r²SCAN+rVV10 run on Al3AsSe2S (Amm2) finished: ΔEf = -0.93 eV per atom
Boltzmann equation in PET-MAD, on a structure that the potential relaxed and DFT didn't run on AuBiAs6P8 (Pnma), temperature: 300 finished: fraction of the scattering of heat-carrying phonons arising from four-phonon (4ph) processes at 300 K in a Boltzmann transport calculation with a machine learning interatomic potential (MLIP) = 6 %, Λ50 at 300 K (phonon BTE, MLIP) = 5.1 nm, a-axis lattice thermal conductivity at 300 K (BTE, machine-learned potential) = 0.13 W/m·K, κph,b (300 K, MLIP + BTE) = 1.72 W/m·K, κL along c at 300 K (MLIP-BTE) = 0.13 W/m·K
r²SCAN run on CaAgP (P-62m) finished: ΔEf = -0.88 eV per atom
r²SCAN, for the best-conducting or the mean polarisation run on KGaAs (P-6m2) finished: lowest plasmon energy (best-conducting or mean polarization) = 1.66 eV
the Bethe-Salpeter equation (on r²SCAN's bands) run on Cs2GeBr2F4 (I4/mmm), gap: HSE06 finished: Eb^BSE (lowest singlet exciton) = 1.535 eV, E(first bright exciton) − E(S1) = 723 meV, total oscillator strength f_tot of the first bright exciton = 3.32 per nm³, oscillator strength f of the lowest-energy bright exciton, maximized over light polarization = 10.0 per nm³, E(S1) − E(T1) = 295.7 meV
r²SCAN run on SrCa5Se (R3m) finished: cell volume per atom = 40.8 Å^3/atom
r²SCAN run on Y2Th3MoO12 (P4/nbm) finished: total magnetic moment per atom = 0.00 μB/atom
r²SCAN+rVV10 run on AgBaO2 (Cmcm) finished: plasma energy (minimum over polarisation directions) = 0.25 eV, solar-weighted absorptance of a planar surface = 63 %, −ε′/ε″ (633 nm) = 0.00, reflectance R at λ = 633 nm = 42 %
DD-r²SCANH with spin-orbit coupling run on SbF3 (C2) finished: Eg^dir − Eg (DD-r2SCANH) = 0.11 eV
r²SCAN+rVV10 run on Cs2ZnTiSe4 (I-4) finished: ΔEf = -1.27 eV per atom
r²SCAN run on URe2 (P63/mmc) finished: cell volume per atom = 18.1 Å^3/atom; vs measured: volume 18.24 Å³/atom (diffraction)
r²SCAN run on hexagonal close-packed Zr finished: cell volume per atom = 23.5 Å^3/atom; vs measured: volume 23.28 Å³/atom (diffraction)
r²SCAN run on NaCa2Cu3Sb3 (Pmmn) finished: total magnetic moment per atom = 0.00 μB/atom
r²SCAN run on SnSiO4 (Cmmm) finished: total magnetic moment per atom = 0.00 μB/atom
r²SCAN, with polar phonons by Feynman's polaron run on Zr2N2Se (P63/mmc) finished: Fröhlich polaron mass for electrons = 0.473 m_0
r²SCAN, of the electrons alone, at long wavelengths run on Li2TaSbO6 (R3) finished: RI = 2.054, n_max − n_min = 0.043